{"compound": "Mg2Zn3S5 (magnesium zinc sulfide)", "space_group": "#44", "system": "[010] axis strained by +1%, remaining dimensions unchanged", "method": "MACE-MPA-0 (machine-learned potential)", "energy relative to the unstrained cell [meV/atom]": 0.714, "uniaxial stress, positive in tension [GPa]": 1.058}
{"compound": "InGa4Sb5", "space_group": "Imm2", "method": "DFT (r2SCAN)", "volume [Å³ per atom]": 30.0}
{"compound": "C6Al2Cl10N2S4", "space_group": "#2", "system": "under an applied pressure of 4.5 GPa", "method": "HSE06+D3", "volume [Å³ per atom]": 18.2, "measured": "C6Al2Cl10N2S4 (P-1) at ambient pressure: volume = 22.63 Å³/atom (293 K, diffraction)"}
{"compound": "epsilon-molybdic oxide", "system": "(001)-plane biaxial strain: -0.5%", "method": "r²SCAN+rVV10", "onset of strong absorption (10 per μm) [eV]": 3.379, "reflectance at 589 nm [%]": 20.59, "refractive index at 589 nm": 2.662, "extinction coefficient at 589 nm": 0.000, "refractive index at 193 nm": 1.573, "extinction coefficient at 193 nm": 1.320, "measured": "unstrained MoO3 (Pnma): refractive index = 2.3"}